Computed values

| Formula | Symmetry | Case | Theory | Calculated VBM–CBM gap [eV] | measured |
|---|---|---|---|---|---|
| Ag3AuSe2 | R32 | - | MS-B86bl | 0.00 | Ag3AuSe2 (I4132): band gap = 0.9 eV (powder, diffuse reflectance) |
| hafnium iron germanide (HfFeGe) | I4/mmm, no. 139 | - | BEEF-vdW | 0.00 | - |
| intermetallic Pt8Al | I4/mmm, no. 139 | - | HSEsol | 0.00 | - |
| PbClI | P3m1, no. 156 | sheet, 2 layers | HSE06 | 3.59 | - |
| HfAu5 | Cmmm | (010) surface, 12.0 Å film | HISS | 0.00 | - |
| magnesium copper gold germanide (Mg8Cu5AuGe2) | C2/m, no. 12 | - | PBEsol | 0.00 | - |
| (11-20)-oriented LaHfSbO6 surface | P312, no. 149 | 10.8 Å film | HSE06 | 4.48 | - |
| Te2O3F2 | P-1, no. 2 | sheet, 2 layers | HSE06+D3 | 4.86 | - |
| Pt3Ag | R-3m | (11-20) surface, 4.1 Å film | HSE06 | 0.00 | - |
| (1 0 0)-oriented NaBGeO4 surface | I-4, no. 82 | 4.8 Å film | r²SCAN | 4.96 | - |
| (1 1 1)-oriented L12 PuPd3 surface | Pm-3m, no. 221 | 4.7 Å film | r²SCAN | 0.00 | bulk PuPd3 (Pm-3m): band gap = 0 eV (a metal, no gap) |
| intermetallic Mn3Rh | - | (111) film, about 8 Å thick, with Ir for the outermost Mn | BLYP | 0.00 | - |
| (1 0 0)-oriented intermetallic TiPt8 surface | I4/mmm, no. 139 | 4.1 Å film | HSE06 | 0.00 | - |
| Y3As2PO12 | C222 | - | DD-RSH-CAM | 8.88 | - |
| Cd3Zn3Te4Se2 | Cm, no. 8 | - | HSE06 | 1.25 | - |
| RuRhAl2 | Fm-3m | (110) surface, 10.5 Å film | HSEsol | 0.00 | - |
| barium zirconium tungsten nitride (BaZrWN4) | P21/m, no. 11 | (1 0 0) facet, 10.9 Å film | r2SCAN+SOC | 1.77 | - |
| (0001)-oriented intermetallic WCuAl surface | P3112, no. 151 | 4.2 Å film | LDA | 0.00 | - |
| cadmium mercury telluride (CdHg5Te6) | P31m, no. 157 | - | AK13 | 0.16 | - |
| scandium nickel aluminum nitride (ScNiAlN) | P4/nmm, no. 129 | (1 0 0) facet, 9.9 Å film | HSE06 | 0.00 | - |
| OsSbS | P21/c, no. 14 | - | HSE06 | 1.99 | band gap = 1.2 eV (thermal gap, from data above 700 K, resistivity vs temperature) |
| TiS | P63/mmc | - | HSE06 | 0.00 | - |
| lead tin sulfide (Pb3Sn2S5) | C2/m, no. 12 | (0 1 0) facet, 8.2 Å film | r²SCAN | 1.20 | - |
| uranium manganese phosphide (UMn4P2) | P42/mnm, no. 136 | (0 0 1) facet, 3.6 Å film | LDA | 0.00 | - |
| Ti5WZn2 | I4/mmm | (100) surface, 9.0 Å film | HISS | 0.00 | - |
| MgTeMoO6 | P21212, no. 18 | - | HISS+SOC | 4.68 | - |
| dehydroxylated pyrophyllite (Al2Si4O11) | P-1, no. 2 | sheet, 2 layers | HSE06+D3 | 6.22 | - |
| La8N2P4BiSb | Amm2, no. 38 | - | HSE06 | 0.00 | - |
| SnSSe | F-43m | (110) surface, 9.4 Å film | HSE06 | 1.33 | SnSSe (alloy, P-3m1): band gap = 1.59 eV (nanostructure, diffuse reflectance) |
| chromium molybdenum carbide (CrMo2C2) | C2/m, no. 12 | - | PBEsol+DMFT | 0.00 | - |
| (0 0 1)-oriented intermetallic Nb10Mo surface | C2/m, no. 12 | 18.5 Å film | SG4 | 0.00 | - |
| CsRbI2Cl12 | R-3m, no. 166 | - | PBEsol | 1.95 | - |